1. BiSeI (bismuth selenoiodide) (Pnma, no. 62): r2SCAN meta-GGA ΔEf -0.56 eV per atom [observed: formation enthalpy = -102.4 kJ/mol (powder, 298 K, EMF with an ionic-liquid electrolyte)]
2. ZrTe₅ (zirconium pentatelluride) (Cmcm, no. 63), P atom occupying a Te lattice site (next to 4 Te and 2 Zr), substitution level 1/30: HSE06+D3(BJ) calculated E_LUMO − E_HOMO 0.000 eV
3. Pt-Au-Sn compound Pt₂AuSn₆ (P3̄1m, no. 162): DFT (PBEsol) ΔEf -0.31 eV per atom
4. Ba3Ga4Si2 (C2/m), (110) surface, 8.1 Å film: r2SCAN meta-GGA calculated energy gap 0.00 eV
5. MnTa2F12 (P-1), sheet, 1 layer: r2SCAN+rVV10 energy of cleavage 0.28 J m-2
6. calcium technetium fluoride CaTcF₆ (Fm3̄m, no. 225): SevenNet-l3i5 (machine-learned potential) volume 19.0 Å3/atom
7. La-Cu compound LaCu₅ (F4̄3m, no. 216), neutral Cu vacancy (6-fold site), 24-site supercell, μ_La at the La-rich limit: r2SCAN meta-GGA formation energy E_f 0.48 eV
8. Sr-Rh-Sn compound Sr₂Rh₃Sn (R3̄m, no. 166), neutral Sn-on-Rh antisite defect, 24-site supercell: SG4 N(E) within ~0.4 eV of EF 0.591 states/eV per atom
9. calcium magnesium titanium oxide CaMgTi₂O₆ (Pmn2₁, no. 31): rigid-ion Morse (force field) elastic-constant Debye temperature TD 760.0 K
10. ZrHfSe₂Te₂ (P3̄m1, no. 164): optB88-vdW N(E) within ~0.4 eV of EF 0.223 states/eV per atom
11. thallium manganese tin chloride Tl₂MnSnCl₆ (R3̄, no. 148), (112̄0) surface, 7.4 Å thick film: HSE12 (remark: not the ground state) calculated energy gap 4.50 eV
12. HfAg₂RbCsSe₄ (P2, no. 3), neutral Hf-on-Ag antisite defect (site 2 of 2), 36 atoms per supercell, pure elements as reference: DFT (PBEsol) formation energy E_f 0.86 eV
13. RuCs₂F₂Br₄ (I4/mmm, no. 139): optB88-vdW highest spin moment of any atom 1.466 Bohr magnetons
14. Mo-Pt compound MoPt₂ (Immm, no. 71), (001) surface, 12.4 Å thick film: EAM (force field) surface energy σ 2.28 J m-2
15. SnSc₄C₂Sb (P6̄m2, no. 187), neutral Sb vacancy, 32-site supercell: r2SCAN meta-GGA N(E) within ~0.4 eV of EF 0.349 states/eV per atom
16. titanium tungsten nitride TiWN₂ (P3m1, no. 156), neutral Ti vacancy (site 2 of 2), 32-site supercell: HISS N(E) within ~0.4 eV of EF 0.335 states/eV per atom
17. titanium tin platinum sulfide TiSn₂PtS₈ (P2/m, no. 10), neutral S vacancy (next to 1 Pt and 2 Sn), 24 atoms per supercell, pure elements as reference: DFT-LDA (remark: doubtful: it includes the strain energy of another functional's geometry) formation energy E_f 1.80 eV
18. Sc₂SbTe (112̄0) (P6₃/mmc, no. 194), 10.2 Å thick film: HSE06 hybrid DFT N(E) within ~0.2 eV of EF 0.440 states/eV per atom
19. Ni6Zn2N, (111) film, about 12 Å thick (on the ordered crystal's own axes): HSE06 hybrid DFT calculated energy gap 0.00 eV
20. Au7Zn (Fm-3m), Ga substituting for Zn, 1 in 4: MS-B86bl (remark: doubtful: it includes the strain energy of another functional's geometry) energy of substitution 0.09 eV
21. Pt-Ni-Al compound PtNi₃Al₄ (I4/mmm, no. 139), neutral Ni-on-Pt antisite defect, 32 atoms per supercell, pure elements as reference: mBEEF (remark: doubtful: it includes the strain energy of another functional's geometry) formation energy E_f 1.00 eV
22. magnesium cadmium oxide MgCd₃O₄ (Cmmm, no. 65), neutral Mg vacancy, 32-site supercell: DFT-LDA highest spin moment of any atom 0.000 Bohr magnetons
23. NiCN2 (Cmcm), P substituting for N, 1 in 16: vdW-DF-C09 (remark: doubtful: it includes the strain energy of another functional's geometry) energy of substitution 1.88 eV
24. Sn₂Si₄C₃Ge₃ (P1, no. 1), neutral Si vacancy (site 4 of 4), 24 atoms per supercell, pure elements as reference: HSE06 hybrid DFT (remark: doubtful: it includes the strain energy of another functional's geometry) formation energy E_f -0.08 eV